DFT results

sodium octafluorotantalate (Na3TaF8) [C2/c], -2% biaxial strain in the (100) plane by PBEsol → atomic volume 12.1 Å^3/atom; vs measured: unstrained Na3TaF8 (C2/c): volume = 12.28 Å³/atom (153 K, diffraction)